Calculated properties

* half-Heusler FeTaSb (space group F-43m): DFT (r2SCAN) cell volume per atom 17.3 Å3/atom
* Eu6AgIn (space group P-6m2): DFT (r2SCAN) cell volume per atom 33.2 Å3/atom
* monoclinic ordered PbSe0.875Te0.125 (space group C2/m), +2% equibiaxial strain in (100): DFT (PBEsol) cell volume per atom 29.4 Å3/atom
* trigonal Ga2InBN4 (space group P3m1): GFN1-xTB (tight binding) cell volume per atom 11.9 Å3/atom
* monoclinic SbIn (space group C2/m): DFT (PBE) cell volume per atom 28.7 Å3/atom; vs expt.: SbIn (F-43m): volume 33.98 Å³/atom (diffraction)
* HfZr3S2Se6 (space group Pm), +3% uniaxial strain along [010]: SevenNet-0+D3(BJ) (machine-learned potential) cell volume per atom 23.9 Å3/atom
* La3Co2 (space group R-3): DFT (r2SCAN) cell volume per atom 25.0 Å3/atom
* orthorhombic VTaO4 (space group Cmmm): DFT (PBE) cell volume per atom 11.3 Å3/atom
* orthorhombic MgCaAsI (space group Pmm2): DFT (PBEsol) cell volume per atom 35.8 Å3/atom
* cubic BiPtRhLi (space group F-43m): DFT (PBE) cell volume per atom 17.1 Å3/atom
* trigonal Nb3SnPb2O9 (space group P-3m1), -0.8% equibiaxial strain in (0001): DFT (PBEsol) cell volume per atom 13.1 Å3/atom
* trigonal Mg2BaP2 (space group P-3m1), -1.2% equibiaxial strain in (10-10): DFT (PBE) cell volume per atom 25.0 Å3/atom
* tetragonal CdFe2O4 (cadmium ferrite) (space group I4_1/amd), -2% equibiaxial strain in (001): DFT (PBEsol) cell volume per atom 11.4 Å3/atom
* RhGe (space group Pnma): DFT (r2SCAN) cell volume per atom 15.1 Å3/atom; vs expt.: volume 15.01 Å³/atom (diffraction)
* trigonal MgSiNSb (space group P3m1), uniaxial strain ε = +2% along [0001]: revPBE cell volume per atom 21.2 Å3/atom
* rhombohedral ScSbSe3 (space group R3m), at 8 gigapascals: DFT (r2SCAN) cell volume per atom 22.2 Å3/atom
* monoclinic ordered Ta0.5Nb0.5P (space group C2), -0.5% equibiaxial strain in (010): PET-OMat-S (machine-learned potential) cell volume per atom 15.9 Å3/atom
* rhombohedral Al2In2Sb3As (space group R3m): DFT (PBE) cell volume per atom 31.5 Å3/atom
* monoclinic PtCoHo2O6 (space group P2_1/c): PBE+U cell volume per atom 11.7 Å3/atom
* ZrTi2Zn2Sn2 (space group Fmmm), -3% biaxial strain in the (010) plane: DFT-LDA cell volume per atom 16.6 Å3/atom
* TbTe2 (space group P4/nmm): SevenNet-0 (machine-learned potential) cell volume per atom 29.4 Å3/atom
* monoclinic WTaTiN3 (space group Pm), at 4.5 gigapascals: optB88-vdW cell volume per atom 10.2 Å3/atom
* alpha-PbO2-type tin dioxide: rigid-ion Morse (force field) cell volume per atom 11.8 Å3/atom; vs expt.: SnO2 (P42/mnm): volume 11.97 Å³/atom (diffraction)
* trigonal ordered WS0.5Se1.5 (space group P3m1): PBE+D3(BJ) cell volume per atom 19.2 Å3/atom